First-principles data

Within HSE06, zabuyelite (Li2CO3) [C2/c, no. 15] is found to have a calculated minimum direct band gap of 7.336 eV. As measured, it has an optical gap of 7.5 eV (roughly, between 7.1 and 7.6 eV by the onset's assumed shape, at 295 K, by reflection electron energy loss spectroscopy).
ZnBaOS [P6_3mc, no. 186] was studied in PBEsol, where its calculated minimum direct band gap equals 2.339 eV.
Within GW (G0W0@r²SCAN), o-HfO2 [Pca2_1, no. 29] is found to have a calculated minimum direct band gap of 6.489 eV. As measured, HfO2 (phase not stated) has a smallest direct gap of 5.9 eV.
Within HSE06, zincblende CdS (+3% [110]/[001] shear strain) is found to have a calculated minimum direct band gap of 1.837 eV. As measured, unstrained CdS (sphalerite, F-43m) has a band gap of 2.42 eV (298 K).
strontium oxide (SrO3) [Aea2, no. 41] (+3% [100]/[010] shear strain) was studied in WC, where its calculated minimum direct band gap equals 2.079 eV.
Within rev-vdW-DF2, La3AlS6 [P3m1] is found to have a calculated minimum direct band gap of 1.078 eV.
sodium mercury selenide (Na2HgSe2) [I4/mmm, no. 139] (ε_biax = +1.6% in the (001) plane, all other strains zero) was studied in PBEsol, where its calculated minimum direct band gap equals 1.435 eV.
Within HSE06, NaBTiO4 [I-4, no. 82] is found to have a calculated minimum direct band gap of 6.032 eV.